{"compound": "LaMgRh", "space_group": "Pnma", "method": "DFT-r2SCAN", "atomic volume [Å^3/atom]": 22.6, "measured": "volume 22.64 Å³/atom (diffraction)"}
{"compound": "Ba2Zn(PO4)2", "space_group": "#14", "system": "(010) slab", "method": "DFT-r2SCAN", "specific surface energy [J/m²]": 0.50}
{"compound": "calcium gallium niobium fluoride Ca7GaNb8F48", "space_group": "#2", "method": "DFT-r2SCAN", "theoretical density [g/cm3]": 2.81, "energy relative to competing phases [meV atom⁻¹]": 46, "cohesion energy [eV/atom]": 5.27, "density of states at the Fermi level [per eV per atom]": 0.33}
{"compound": "scandium niobium germanide ScNbGe", "space_group": "#129", "method": "a learned potential, harmonic, on a structure that the potential relaxed and DFT didn't", "lowest Γ-point optical phonon frequency from a machine-learned potential (negative if imaginary) [cm^-1]": 125, "highest Γ-point phonon frequency without LO-TO splitting (machine-learning potential) [cm^-1]": 280, "lowest phonon frequency at cell-doubling wavevectors from a machine-learning potential (negative if imaginary) [cm^-1]": 57, "highest phonon wavenumber calculated with a machine-learning force field [cm^-1]": 280}
{"compound": "YBi2TaO7", "space_group": "Imma", "method": "r2SCANh", "total magnetic moment per atom [μB/atom]": 0.00}
{"compound": "Sr5Pb3 intermetallic", "space_group": "#140", "system": "temperature: 300", "method": "scattering in proportion to the density of states in r2SCAN with spin-orbit coupling", "thermoelectric power of the undoped compound at 300 K, with relaxation time inversely proportional to the density of states [uV/K]": -93}
{"compound": "strontium aluminum arsenide Sr3Al2As4", "space_group": "#15", "method": "derived from HSE06, and from the study of doping limits (r2SCAN+rVV10, against HSE06's band edges)", "doping-limit window width [eV]": 2.29}
{"compound": "iron aluminum silicide Fe8Al2Si", "space_group": "#166", "method": "DFT-r2SCAN", "remark": "54% if the elements aren't told apart", "largest {hkl} Wulff area fraction [%]": 27}
{"compound": "Ti3CrCo2 intermetallic", "space_group": "#65", "method": "r2SCAN+rVV10", "elongation of the crystal's equilibrium form": 1.03, "flatness of the equilibrium crystal habit": 1.01, "surface energy weighted by Wulff facet area fractions [J/m²]": 2.504, "formation energy of a 5 nm nanoparticle [eV/atom]": 0.040, "sphericity of the Wulff shape": 0.96}
{"compound": "hafnium osmium silicide HfOsSi", "space_group": "#46", "method": "DFT-r2SCAN", "compression modulus [GPa]": 237}
{"compound": "Zn2TaN3", "space_group": "Cmc21", "method": "DFT-HSE06", "calculated min. direct gap [eV]": 3.57, "calculated band-gap energy (incl. SOC) [eV]": 3.48, "measured": "Zn2TaN3 (alloy, P63mc): band gap 2.4 eV (film, UV-Vis absorption)"}
{"compound": "magnesium molybdenum oxide MgMo2O4", "space_group": "#227", "system": "start: r²SCAN", "method": "spin-polarised G₀W₀@r2SCAN", "lowest empty d level relative to the conduction band minimum (G0W0 on top of r²SCAN) [eV]": 0.00}
{"compound": "Ti2TaTl intermetallic", "space_group": "#123", "method": "DFT-r2SCAN", "maximum local magnetic moment [μB]": 0.54, "saturation magnetization [T]": 0.00, "unsigned degree of spin polarisation at EF [%]": 0.00, "energy by which FM order is favored over the best competing order [meV per magnetic atom]": -6}
{"compound": "bismuth tantalum oxide BiTa3O9", "space_group": "#11", "method": "r2SCAN+rVV10", "compression modulus [GPa]": 136}
{"compound": "ordered Hg0.2Zn0.8S", "space_group": "#82", "method": "r2SCAN+rVV10", "atomic volume [Å^3/atom]": 20.4}
{"compound": "potassium copper tantalum selenide KCu2TaSe4", "space_group": "#40", "method": "DD-r2SCANH with spin-orbit coupling", "DD-r²SCANH direct–fundamental gap difference Eg,dir − Eg [eV]": 0.01}